Calculated properties

Task: estimate the GGA-PBEsol result for orthorhombic LaGaO3 [Pnma] (+1.5% biaxial strain in the (001) plane, other dimensions held) (remark: without LO-TO splitting).
Answer: maximum zone-center phonon frequency (no LO-TO splitting) 642 1/cm

Q: What does GGA-PBEsol give for rhombohedral ordered InAs0.75Sb0.25 [R3m, #160] (-1.5% biaxial strain in the (0001) plane) (remark: without LO-TO splitting)?
A: The maximum zone-center phonon frequency (no LO-TO splitting) is 217 1/cm.

Q: What does r²SCAN give for orthorhombic Ca3ZnO4 [Cmmm, #65] (remark: without LO-TO splitting)?
A: The maximum zone-center phonon frequency (no LO-TO splitting) is 527 1/cm.

Q: What does BEEF-vdW give for B1 NbC (+1.5% uniaxial strain along [111]) (remark: without LO-TO splitting)?
A: The maximum zone-center phonon frequency (no LO-TO splitting) is 505 1/cm.
Measurements on unstrained NbC (Fm-3m) find a zone-centre TO phonon of 17 THz (zone-centre optical mode, TO and LO not distinguished).

Task: estimate the r²SCAN result for rhombohedral ZnIn4As4S [R3m, #160] (remark: without LO-TO splitting).
Answer: maximum zone-center phonon frequency (no LO-TO splitting) 306 1/cm

Q: What does r²SCAN give for tetragonal CdY2Ag [P4/mmm, #123] (+1.2% biaxial strain in the (001) plane) (remark: without LO-TO splitting)?
A: The maximum zone-center phonon frequency (no LO-TO splitting) is 146 1/cm.

Q: What does GGA-PBEsol give for trigonal BaLaCd2Zn2 [P-3m1, #164] (remark: without LO-TO splitting)?
A: The maximum zone-center phonon frequency (no LO-TO splitting) is 146 1/cm.

Task: estimate the r²SCAN result for Al6N5P [P31m] (+2.4% biaxial strain in the (0001) plane) (remark: without LO-TO splitting).
Answer: maximum zone-center phonon frequency (no LO-TO splitting) 696 1/cm

Task: estimate the GGA-PBEsol result for rhombohedral Mg2Co3Ga [R-3m, #166] (-2% biaxial strain in the (0001) plane) (remark: without LO-TO splitting).
Answer: maximum zone-center phonon frequency (no LO-TO splitting) 361 1/cm

Task: estimate the rVV10 result for trigonal TiSn3S3Se5 [P3m1, #156] (+1.6% uniaxial strain along [1-100]) (remark: without LO-TO splitting).
Answer: maximum zone-center phonon frequency (no LO-TO splitting) 301 1/cm

Q: What does GGA-PBEsol give for rhombohedral Ga5N3P2 [R-3m, #166] (remark: without LO-TO splitting)?
A: The maximum zone-center phonon frequency (no LO-TO splitting) is 489 1/cm.

Q: What does GGA-PBEsol give for tetragonal TaAsP [P4/nmm, #129] (remark: without LO-TO splitting)?
A: The maximum zone-center phonon frequency (no LO-TO splitting) is 355 1/cm.

Task: estimate the BEEF-vdW result for cubic InNbO4 [F-43m, #216] (remark: without LO-TO splitting).
Answer: maximum zone-center phonon frequency (no LO-TO splitting) 945 1/cm
In experiments on InNbO4 (P2/c), the highest zone-centre phonon is 817 cm⁻¹ (powder, Raman spectroscopy).

Task: estimate the HISS result for SrCuSeF [P4/nmm] (-2% uniaxial strain along [110]) (remark: without LO-TO splitting).
Answer: maximum zone-center phonon frequency (no LO-TO splitting) 318 1/cm

Q: What does PET-MAD-S 1.6+D3(BJ) (machine-learned potential) give for rhombohedral FrKCl2 [R-3m, #166] (remark: without LO-TO splitting)?
A: The maximum zone-center phonon frequency (no LO-TO splitting) is 134 1/cm.

Task: estimate the HSE06 result for AlMo4 [I4/m] (remark: without LO-TO splitting).
Answer: maximum zone-center phonon frequency (no LO-TO splitting) 329 1/cm

Task: estimate the r2SCAN+D3(BJ) result for rhombohedral ZrS2 [R-3m, #166] (at 1.5 GPa) (remark: without LO-TO splitting).
Answer: maximum zone-center phonon frequency (no LO-TO splitting) 334 1/cm
Experiment gives ZrS2 (1T trigonal, P-3m1) at ambient pressure a highest zone-centre phonon of 334 cm⁻¹ (300 K, micro-Raman spectroscopy).

Q: What does r2SCAN+D4 give for tetragonal AgAlSiS4 [I-4, #82] (+0.5% biaxial strain in the (001) plane) (remark: without LO-TO splitting)?
A: The maximum zone-center phonon frequency (no LO-TO splitting) is 529 1/cm.

Q: What does PET-OMAD-S (machine-learned potential) give for monoclinic ordered Sn2.5Ge0.5C2 [Cm, #8] (remark: without LO-TO splitting)?
A: The maximum zone-center phonon frequency (no LO-TO splitting) is 603 1/cm.

Q: What does MACE-MPA-0 (machine-learned potential) give for Ge5SSe4 [I4/mmm] (remark: without LO-TO splitting)?
A: The maximum zone-center phonon frequency (no LO-TO splitting) is 201 1/cm.

Task: estimate the WC result for KN3 [R-3m] (remark: without LO-TO splitting).
Answer: maximum zone-center phonon frequency (no LO-TO splitting) 2069 1/cm
In the lab, KN3 (I4/mcm) shows a highest zone-centre phonon of 2002 cm⁻¹ (infrared).

Q: What does r2SCAN+D3(BJ) give for Hf4TiS6Se4 [P3m1] (remark: without LO-TO splitting)?
A: The maximum zone-center phonon frequency (no LO-TO splitting) is 332 1/cm.

Task: estimate the GGA-PBEsol result for tetragonal Hf4CoSi [I422, #97] (remark: without LO-TO splitting).
Answer: maximum zone-center phonon frequency (no LO-TO splitting) 356 1/cm

Q: What does SevenNet-0 (machine-learned potential) give for monoclinic Co2NiSi3P6 [C2, #5] (-1.2% biaxial strain in the (010) plane) (remark: doubtful: it relaxed to a cell whose proportions differ from the given one's by over 8%; without LO-TO splitting)?
A: The maximum zone-center phonon frequency (no LO-TO splitting) is 457 1/cm.

Q: What does HSE06 give for Y2HfN3 [P-3m1] (remark: without LO-TO splitting)?
A: The maximum zone-center phonon frequency (no LO-TO splitting) is 523 1/cm.

Task: estimate the PET-OMAD-S (machine-learned potential) result for tetragonal SrMg4Ge3 [P4/mmm, #123] (remark: without LO-TO splitting).
Answer: maximum zone-center phonon frequency (no LO-TO splitting) 281 1/cm

Q: What does GGA-PBEsol give for tetragonal FeSi2 [P4/mmm, #123] (+2% uniaxial strain along [001]) (remark: without LO-TO splitting)?
A: The maximum zone-center phonon frequency (no LO-TO splitting) is 518 1/cm.

Task: estimate the GGA-PBEsol result for V7Cr [I4/mmm] (remark: without LO-TO splitting).
Answer: maximum zone-center phonon frequency (no LO-TO splitting) 286 1/cm

Q: What does GGA-PBEsol give for triclinic CuAgZnSiSTe3 [P1, #1] (-0.8% biaxial strain in the (001) plane) (remark: without LO-TO splitting)?
A: The maximum zone-center phonon frequency (no LO-TO splitting) is 422 1/cm.

Task: estimate the r²SCAN result for L10 MnAl (+1% uniaxial strain along [100]) (remark: without LO-TO splitting).
Answer: maximum zone-center phonon frequency (no LO-TO splitting) 326 1/cm

Q: What does PET-OMat-S (machine-learned potential) give for tetragonal Y5Co4Cu [P4/mmm, #123] (on the lattice of Sc5Co4Cu) (remark: without LO-TO splitting)?
A: The maximum zone-center phonon frequency (no LO-TO splitting) is 256 1/cm.

Q: What does r²SCAN give for tetragonal Cs2TeCl4Br2 [I4/mmm, #139] (remark: without LO-TO splitting)?
A: The maximum zone-center phonon frequency (no LO-TO splitting) is 264 1/cm.